Calculated properties

La3MnWO6S3 in P6_3/m; DFT-r2SCAN; gap slope with pressure: 2.9 meV/GPa; calculated gap slope with log volume: -0.31 eV; calculated least direct gap slope with log volume: -0.31 eV; log moment slope with log volume: 0.35; hydrostatic bulk modulus: 108 GPa
Mg2NbVO6 in R3; r2SCAN+U; gap slope with pressure: -9.5 meV/GPa; calculated gap slope with log volume: 1.74 eV; calculated least direct gap slope with log volume: 1.33 eV; log moment slope with log volume: 0.15; hydrostatic bulk modulus: 184 GPa
HgCd2Te3 in Cmc21; r2SCAN+rVV10; gap slope with pressure: 69.8 meV/GPa; calculated gap slope with log volume: -2.97 eV; calculated least direct gap slope with log volume: -2.97 eV; hydrostatic bulk modulus: 42.6 GPa
NaBaB5O9 in P2_1/c; DFT-r2SCAN; gap slope with pressure: 137 meV/GPa; calculated gap slope with log volume: -4.17 eV; hydrostatic bulk modulus: 30.3 GPa
CdBeSe2 in Pna2_1; DFT-r2SCAN; gap slope with pressure: 55.2 meV/GPa; calculated gap slope with log volume: -3.51 eV; calculated least direct gap slope with log volume: -3.51 eV; hydrostatic bulk modulus: 63.6 GPa
Ca2ScGaS5 in Cmc2_1; DFT-r2SCAN; gap slope with pressure: -34.6 meV/GPa; calculated gap slope with log volume: 1.86 eV; calculated least direct gap slope with log volume: 1.67 eV; hydrostatic bulk modulus: 53.8 GPa
AgInGeS4 in I-4; r2SCAN+rVV10; gap slope with pressure: 69.7 meV/GPa; calculated gap slope with log volume: -2.51 eV; calculated least direct gap slope with log volume: -0.11 eV; hydrostatic bulk modulus: 36.0 GPa
La2O2Se in I4/mmm; DFT-r2SCAN; gap slope with pressure: 18.8 meV/GPa; calculated gap slope with log volume: -1.39 eV; calculated least direct gap slope with log volume: -0.91 eV; hydrostatic bulk modulus: 74.2 GPa
Rh2O3(II)-type Fe2O3 in Pbcn; r2SCAN+U; gap slope with pressure: -3.1 meV/GPa; calculated gap slope with log volume: 0.68 eV; calculated least direct gap slope with log volume: 0.53 eV; log moment slope with log volume: 0.13; hydrostatic bulk modulus: 215 GPa [experiment: Fe2O3 (R-3c): bulk modulus 231 GPa (powder, X-ray diffraction under hydrostatic compression below 30 kbar)]
WN2 in P6_422; DFT-r2SCAN; gap slope with pressure: 28.1 meV/GPa; calculated gap slope with log volume: -3.13 eV; calculated least direct gap slope with log volume: -6.06 eV; hydrostatic bulk modulus: 112 GPa
CdGeAsP in I2_12_12_1; DFT-r2SCAN; gap slope with pressure: 91.4 meV/GPa; calculated gap slope with log volume: -6.15 eV; calculated least direct gap slope with log volume: -6.15 eV; hydrostatic bulk modulus: 67.3 GPa
Ti2TaO6 in C2/m; r2SCAN+U; gap slope with pressure: -7.3 meV/GPa; calculated gap slope with log volume: 1.78 eV; calculated least direct gap slope with log volume: 1.64 eV; log moment slope with log volume: 0.50; hydrostatic bulk modulus: 246 GPa
K2WBr2Cl4 in I4/m; r2SCAN+U+rVV10; gap slope with pressure: -50.7 meV/GPa; calculated gap slope with log volume: 0.91 eV; calculated least direct gap slope with log volume: 0.91 eV; log moment slope with log volume: 0.06; hydrostatic bulk modulus: 18.0 GPa
Ca2MgGe2O7 in P-421m; DFT-r2SCAN; gap slope with pressure: 34.6 meV/GPa; calculated gap slope with log volume: -2.98 eV; calculated least direct gap slope with log volume: -1.98 eV; hydrostatic bulk modulus: 86.3 GPa
C28H24N2O2S in C2; r2SCAN+rVV10; gap slope with pressure: -135 meV/GPa; calculated gap slope with log volume: 1.57 eV; calculated least direct gap slope with log volume: 0.95 eV; hydrostatic bulk modulus: 11.7 GPa
Li3RhH4 in Cmcm; DFT-r2SCAN; gap slope with pressure: -18.2 meV/GPa; calculated gap slope with log volume: 0.76 eV; calculated least direct gap slope with log volume: 0.53 eV; hydrostatic bulk modulus: 41.7 GPa